Calculated properties

When C4H10F4GeS2 in P2_1/c (at 6 GPa) is calculated with HSE06+D3(BJ), the V/N is 8.3 Å³/atom. Experimentally, C4H10F4GeS2 (P21/c) at ambient pressure has a volume of 10.28 Å³/atom (120 K, diffraction).

When RbCo3O6 in C2/m ((010) in-plane biaxial strain of +1%) is calculated with SevenNet-l3i5 (machine-learned potential), the V/N is 14.2 Å³/atom.

We ran vdW-DF-cx on C11b NbSi2 in I4/mmm and found that its V/N is 14.7 Å³/atom. Experimentally, NbSi2 (P6222) has a volume of 14.60 Å³/atom (diffraction).

We ran r2SCAN+D3(BJ) on RbPbBi in P6_3mc and found that its V/N is 41.6 Å³/atom.

When Nb2WReS8 in Pm is calculated with r2SCAN+rVV10, the V/N is 18.6 Å³/atom.

When Pb7SSe4Te2 in R-3m is calculated with PBEsol, the V/N is 29.3 Å³/atom.

When β-HgS in F-43m ((001) in-plane biaxial strain of -0.75%) is calculated with PBEsol, the V/N is 25.4 Å³/atom. Experimentally, unstrained HgS (F-43m) has a volume of 25.05 Å³/atom (diffraction).

When Pb2Sn4CdHgTe8 in Fmmm is calculated with SOGGA, the V/N is 30.0 Å³/atom.

We ran PBEsol on Mn3Ni5 in Cmmm (+1% uniaxial strain parallel to [010]) and found that its V/N is 11.3 Å³/atom.

When PdAu4Ag3 in I4/mmm is calculated with EAM (force field), the V/N is 16.5 Å³/atom.

We ran BLYP on Sn3SeTe2 in P-3m1 and found that its V/N is 34.4 Å³/atom.

We ran PBEsol on KAgHgS2 in C2/m ((010) in-plane biaxial strain of -3%) and found that its V/N is 25.1 Å³/atom.